At the PET-OMat-S (machine-learned potential) level, Fe3Pt2Co3 in P-4m2 (-1% biaxial strain in the (001) plane) shows a volume of 12.5 A^3/atom.

At the SevenNet-l3i5 (machine-learned potential) level, Li2AgAl3O6 in C2/m shows a volume of 9.5 A^3/atom.

According to PET-OMAD-S (machine-learned potential), ordered Ge₀.₅Si₀.₅C in R3m has a volume of 11.1 A^3/atom.

At the PET-OMat-S (machine-learned potential) level, CoNi3Ge2Si2 in Pm (+1% uniaxial strain along [001]) shows a volume of 12.8 A^3/atom.

At the PBE+U level, PbNi3Ti4O12 in Im-3 shows a volume of 10.7 A^3/atom.

At the DFT-LDA level, SiSn in Cc shows a volume of 25.5 A^3/atom.

According to GGA-PBEsol, Al2 Ni1 in Fm-3m has a volume of 14.9 A^3/atom.

At the Stillinger-Weber (force field) level, ordered HgS₀.₆₂₅Se₀.₃₇₅ in P3m1 (+0.8% [0001] uniaxial strain) shows a volume of 26.3 A^3/atom.

According to GGA-PBE, HfSiO4 in Fmmm has a volume of 23.9 A^3/atom. In the lab, HfSiO4 (I41/amd) shows a volume of 10.73 Å³/atom (diffraction).

At the DFT-LDA level, ordered W₀.₅Mo₀.₅Se₂ in P-6m2 ((0001)-plane biaxial strain: +3.6%) shows a volume of 20.5 A^3/atom.

At the r2SCAN+D4 level, ordered In₀.₅Ga₀.₅Sb in P3m1 shows a volume of 31.7 A^3/atom.

At the PW91 level, ordered Sn₀.₅Ge₀.₂₅Si₀.₂₅ in P-4m2 shows a volume of 29.1 A^3/atom.

At the DFT-LDA level, cristobalite silicon dioxide in P4₁2₁2 shows a volume of 14.0 A^3/atom. Experiment gives it a volume of 14.36 Å³/atom (301 K, diffraction).

At the EAM (force field) level, WMoAl10 in P312 (-1% uniaxial strain along [11-20]) shows a volume of 16.9 A^3/atom.

At the GGA-PBEsol level, ordered Ge₁.₅Si₁.₅N₄ in Imm2 ((001)-plane biaxial strain: -2.25%) shows a volume of 8.9 A^3/atom.

At the SevenNet-0+D3(BJ) (machine-learned potential) level, B2 N1 P1 in Cm shows a volume of 9.2 A^3/atom.

According to SCAN, C1 N1 Nb1 Ta1 in P4/mmm (+3% [001] uniaxial strain) has a volume of 11.2 A^3/atom.

According to GGA-PBEsol, Fe6 Nb7 in R-3m has a volume of 14.1 A^3/atom.

At the GGA-PBE level, Ga3AlAs2Bi2 in Pm shows a volume of 28.4 A^3/atom.

According to r²SCAN, Ag2 Ca1 O2 in I4₁/amd has a volume of 15.3 A^3/atom.

According to rev-vdW-DF2, Mo1 Re1 Se4 in P-6m2 has a volume of 20.3 A^3/atom.

At the PBE+U level, BaBiNiO4 in Pnma shows a volume of 17.4 A^3/atom.

At the GGA-PBE level, C1 Hf4 N3 in Pm-3m shows a volume of 12.0 A^3/atom.

According to GGA-PBEsol, Re2 Si1 in I4/mmm has a volume of 13.4 A^3/atom.